DFT results

| crystal | symmetry | system | functional | remark | result | observed |
|---|---|---|---|---|---|---|
| Ga5PAs4 | I-4m2 | +0.8% biaxial strain in the (001) plane | HSE | - | volume 22.6 Å³ per atom | - |
| Cd5STe4 | R3m | +1.6% uniaxial strain along [1-100], other dimensions held | Stillinger-Weber (force field) | - | lowest optical phonon at the zone centre (negative if imaginary) 31.67 cm⁻¹ | - |
| Al2B2P3As | P3m1 | +4.5% shear strain between [0001] and [11-20] | r²SCAN | - | energy relative to the unstrained cell 5.172 meV/atom; shear stress 2.220 GPa | - |
| Lu2NBi | P4/nmm | on the lattice of La2NBi | HSE | - | density of states within about 0.2 eV of the Fermi level 0.033 states/eV per atom | - |
| Ta3Au | P4/mmm | - | SevenNet-0 (machine-learned potential) | doubtful: it relaxed to a cell whose proportions differ from the given one's by over 8% | volume 18.2 Å³ per atom | Ta3Au (Pm-3n): volume = 17.78 Å³/atom (diffraction) |
| Na3H2At | I4/mmm | +2% biaxial strain in the (001) plane, other dimensions held | HSE | - | calculated band gap 4.13 eV | - |
| CrFe5Ir2N2 | I4/mmm | - | LDA | doubtful | magnetic moment 1.06 μB per atom | - |
| Ag2TiCl6 | R-3 | - | HSE | - | calculated smallest direct gap 2.831 eV | - |
| ScZrAl | I4mm | - | HSE | - | density of states within about 0.2 eV of the Fermi level 0.517 states/eV per atom; mean Fermi velocity 4.383 10⁵ m/s; shear modulus (Hill average) 46.96 GPa; Young's modulus (Hill average) 119.6 GPa; elastic constant C11 154.9 GPa; elastic constant C12 27.32 GPa | - |
| GaInNAs | Pmn21 | - | r²SCAN | - | density of states within about 0.4 eV of the Fermi level 0.021 states/eV per atom; highest zone-centre vibration of the computed cell 574.6 cm⁻¹ | - |
| Ti3RhZn2 | P4mm | - | PET-OMat-S (machine-learned potential) | - | shear modulus (Hill average) 43.45 GPa; Young's modulus (Hill average) 116.3 GPa; elastic constant C11 143.9 GPa; elastic constant C12 115.7 GPa; elastic constant C13 107.1 GPa; elastic constant C33 132.0 GPa | - |
| V4Mo | R-3m | - | PET-OMAD-S (machine-learned potential) | - | formation energy -0.07 eV per atom | - |
| CdLa2VO6 | R-3 | - | PBEsol+SOC | - | magnetic moment 0.10 μB per atom | - |
| LiAgAl2S4 | I-4 | - | mBJ | - | calculated smallest direct gap 4.064 eV | - |
| LaScIr | P4/nmm | - | GGA-PBEsol | - | density of states within about 0.2 eV of the Fermi level 1.139 states/eV per atom; elastic constant C11 109.3 GPa; elastic constant C12 71.83 GPa; elastic constant C13 79.11 GPa; elastic constant C33 135.0 GPa; elastic constant C44 -6.26 GPa | - |
| Ca4H7F | P-43m | - | r²SCAN | - | density 1.938 g/cm³; mean distance to the nearest neighbour 2.347 Å; lattice constant a 5.425 Å; mean distance from F to its 4 nearest neighbours 2.343 Å; mean distance from H to its 4 nearest neighbours 2.350 Å | - |
| MgZrIrIn | F-43m | - | optB88-vdW | - | volume 18.2 Å³ per atom | - |
| Bi4TeSO12 | C222 | - | r²SCAN | - | density 7.814 g/cm³; mean distance to the nearest neighbour 1.949 Å; lattice constant a 5.687 Å; lattice constant b 15.53 Å; lattice constant c 5.716 Å; mean distance from Te to its 4 nearest neighbours 1.825 Å | - |
| Fe2CuPt | P4/mmm | - | r2SCAN+rVV10 | - | magnetic moment 1.61 μB per atom | - |
| Sr2NiCuSb2 | P-6m2 | - | GGA-PBEsol | - | formation energy -0.67 eV per atom | - |
| Sr4PbTe5 | I4/m | - | MACE-MPA-0 (machine-learned potential) | - | lowest optical phonon at the zone centre (negative if imaginary) 34.19 cm⁻¹ | - |
| MgZnO2 | Cmmm | +0.75% biaxial strain in the (001) plane | SCAN | - | calculated smallest direct gap 2.534 eV | MgZnO2 (alloy, P63mc): band gap = 4.5 eV (film) |
| K4Ba4As3P | P-43m | - | PBEsol+D3(BJ) | doubtful: it includes the strain energy of another functional's geometry | formation energy -0.74 eV per atom | - |
| CaCuAl | I4/mmm | - | GGA-PBEsol | - | resistivity times mean free path, ρλ (mean over directions) 18.00 10⁻¹⁶ Ω m²; resistivity times mean free path, ρλ (in the basal plane) 12.72 10⁻¹⁶ Ω m²; resistivity times mean free path, ρλ (along c) 106.1 10⁻¹⁶ Ω m²; energy relative to the P-62m structure 6.49 meV/atom; Poisson's ratio (Hill average) 0.234; longitudinal speed of sound in a polycrystal 5.333 km/s | - |
| Hf2RuZn | Fm-3m | - | LDA | - | volume 16.6 Å³ per atom | - |
| Cd4SSe2Te | Cm | - | r²SCAN | - | formation energy -0.72 eV per atom | - |
| Zr5Al | Cmmm | - | LDA | - | calculated band gap 0.00 eV | - |
| rutile (TiO2) | - | - | HISS | - | volume 10.2 Å³ per atom | volume = 10.38 Å³/atom (diffraction) |
| InPtPd2 | P4/mmm | - | SOGGA11 | - | calculated band gap 0.00 eV | - |
| B2 RhAl | Pm-3m | - | PBEsol+DMFT | - | largest lasting moment of a d shell in the paramagnet 0.058 μB; largest instantaneous moment of a d shell 1.120 μB; mass enhancement of the quasiparticles 1.074 | - |
| Nb2Ru | P-3m1 | - | RPA@r2SCAN | - | formation energy -0.26 eV per atom | - |
| Ga2AlAs3 | P-3m1 | - | GFN1-xTB (tight binding) | - | shear modulus (Hill average) 20.65 GPa; Young's modulus (Hill average) 56.61 GPa; elastic constant C11 100.6 GPa; elastic constant C12 59.17 GPa; elastic constant C13 60.04 GPa; elastic constant C33 97.07 GPa | - |